{"formula": "AlNb2", "sg": "I4/mmm, No. 139", "case": "keeping the Nb2In lattice", "xc": "HSE06", "calculated band gap [eV]": 0.00, "measured": "unstrained AlNb2 (phase not stated): band gap 0 eV (metallic, no gap)"}
{"formula": "Ba2HfS4", "sg": "I4/mmm, No. 139", "xc": "PBEsol", "calculated band gap [eV]": 0.68}
{"formula": "MoTi", "sg": "Cmmm, No. 65", "xc": "HSE06", "calculated band gap [eV]": 0.00}
{"formula": "Na3Ba3AsSb2", "sg": "P-62m", "xc": "PBEsol", "calculated band gap [eV]": 0.63}
{"formula": "Ga2SiSnSr3", "sg": "Imm2, No. 44", "xc": "HSE06", "calculated band gap [eV]": 0.00}
{"formula": "AuNi2Zn3", "sg": "P4/mmm, No. 123", "xc": "WC", "calculated band gap [eV]": 0.00}
{"formula": "CdK2S4Sn", "sg": "C2, No. 5", "case": "+1.6% [010] uniaxial strain, lateral dimensions fixed", "xc": "TASK", "calculated band gap [eV]": 3.30, "measured": "unstrained CdK2S4Sn (monoclinic): band gap 2.2 eV"}
{"formula": "F6LiNaTi", "sg": "P312, No. 149", "xc": "HSE06", "calculated band gap [eV]": 7.05}
{"formula": "MgCu2SiS2Se2", "sg": "C2", "xc": "optB88-vdW", "calculated band gap [eV]": 1.16}
{"formula": "Hf2InPd", "sg": "P4/mmm, No. 123", "xc": "HSE06", "calculated band gap [eV]": 0.00}
{"formula": "K4H2ClBr", "sg": "P2/m", "case": "+3% biaxial strain in the (001) plane, other dimensions held", "xc": "LDA", "calculated band gap [eV]": 3.06}
{"formula": "CHf2NTa2", "sg": "Cmmm, No. 65", "xc": "HSE06", "calculated band gap [eV]": 0.00}
{"formula": "scheelite yttrium niobate", "case": "+2.4% (001) biaxial strain, out-of-plane dimension fixed", "xc": "HSE06", "calculated band gap [eV]": 5.41, "measured": "unstrained YNbO4 (monoclinic fergusonite, C2/c): band gap 4.55 eV (powder, UV-vis diffuse reflectance)"}
{"formula": "AuCuGa2O4", "sg": "P-6m2", "xc": "HSE06", "calculated band gap [eV]": 1.53}
{"formula": "AgCdNaS2", "sg": "P3m1, No. 156", "xc": "TASK", "calculated band gap [eV]": 1.15}
{"formula": "strontium aluminum niobate", "sg": "Fm-3m, No. 225", "xc": "GW (G0W0 from PBEsol)", "calculated band gap [eV]": 4.91}